Calculations on a neutral F interstitial in WMo3Se8 (P-6m2) (36-atom cell) with PBE+D3(BJ) (remark: doubtful) yield a calculated width of the largest electronic gap close to E_F of 0.222 eV.
With DFT (PBE), we obtain for YBi2O4Cl (P4/mmm) a calculated width of the largest electronic gap close to E_F of 1.434 eV and a calculated gap between the highest occupied and lowest unoccupied levels of 1.434 eV. Experimentally, it has a band gap of 2.5 eV (powder, diffuse reflectance).
Calculations on a neutral vacant O site (Va_O) (next to 2 Zr) in Ba2ZrSnO6 (#123) (calculated in a cell of 30 atoms) with AM05 (remark: doubtful: the moment doesn't fit the electron count, so bands are partly filled on this k-mesh) yield a calculated width of the largest electronic gap close to E_F of 1.975 eV and a calculated gap between the highest occupied and lowest unoccupied levels of 0.000 eV. As measured, undoped BaZr0.5Sn0.5O3 (alloy, Pm-3m) has a band gap of 4.2 eV (UV-vis diffuse reflectance at room temperature).
With LAK, we obtain for Cu2InGaSe4 (I-4) a calculated width of the largest electronic gap close to E_F of 0.677 eV and a calculated gap between the highest occupied and lowest unoccupied levels of 0.677 eV.
Calculations on Cl substituting for S in antifluorite Li2S (Fm-3m) (12.5% Cl) with DFT (PBEsol) yield a calculated width of the largest electronic gap close to E_F of 2.849 eV and a calculated gap between the highest occupied and lowest unoccupied levels of 0.000 eV.
With r2SCAN+rVV10, we obtain for ordered GeS0.5Se0.5 (#31) a calculated width of the largest electronic gap close to E_F of 1.211 eV and a calculated gap between the highest occupied and lowest unoccupied levels of 1.211 eV. Experiment gives GeS0.5Se0.5 (alloy, Pnma) a band gap of 1.28 eV (optical absorption).
Calculations on CsLiTeO4 (#82) with HSE06@PBE yield a calculated width of the largest electronic gap close to E_F of 4.656 eV and a calculated gap between the highest occupied and lowest unoccupied levels of 4.656 eV.
Calculations on P substituting for Ge in GeSi5 (Cmc21) (16.7% P) with MS2 (remark: doubtful) yield a calculated width of the largest electronic gap close to E_F of 0.556 eV.
With DFT (PBE), we obtain for Ti on the Nb site (Ti_Nb) in TaNbO5 (#71) (1 of 4 replaced) a calculated width of the largest electronic gap close to E_F of 1.921 eV and a calculated gap between the highest occupied and lowest unoccupied levels of 0.000 eV.
With GFN1-xTB (tight binding), we obtain for ordered Si0.5Ge0.5 (#44) a calculated width of the largest electronic gap close to E_F of 0.210 eV and a calculated gap between the highest occupied and lowest unoccupied levels of 0.210 eV. As measured, Si0.5Ge0.5 (alloy, amorphous) has an optical gap of 1.43 eV (film, hydrogenated a-Si,Ge:H, about 50 at.% Ge, magnetron sputtered, Tauc plot).
With DFT (PBEsol), we obtain for ordered Sn0.5Ge2Si0.5N4 (#6) a calculated width of the largest electronic gap close to E_F of 1.801 eV and a calculated gap between the highest occupied and lowest unoccupied levels of 1.801 eV.
Calculations on P substituting for S (next to 2 Zn) in MgCd2ZnS2O2 (Amm2) (1 in 8) with r2SCAN meta-GGA yield a calculated width of the largest electronic gap close to E_F of 1.000 eV and a calculated gap between the highest occupied and lowest unoccupied levels of 0.000 eV.
Calculations on Si on the In site (Si_In) in corundum-type In2O3 (1 of 12 replaced) with r2SCAN meta-GGA yield a calculated width of the largest electronic gap close to E_F of 1.609 eV and a calculated gap between the highest occupied and lowest unoccupied levels of 0.000 eV. Measurements on undoped In2O3 (corundum (α), R-3c) find an optical gap of 3.7 eV.
Calculations on Ge3N4 (#220) with HSE06@PBE yield a calculated width of the largest electronic gap close to E_F of 3.001 eV and a calculated gap between the highest occupied and lowest unoccupied levels of 3.001 eV.
Calculations on Zn on the Hg site (Zn_Hg) (site 2 of 2) in Cd2HgS3 (#156) (1 of 6 replaced) with DFT (PBE) yield a calculated width of the largest electronic gap close to E_F of 0.578 eV and a calculated gap between the highest occupied and lowest unoccupied levels of 0.578 eV.
With HSE06 hybrid DFT, we obtain for Cd2ZnTe3 (#156) a calculated width of the largest electronic gap close to E_F of 1.636 eV and a calculated gap between the highest occupied and lowest unoccupied levels of 1.636 eV.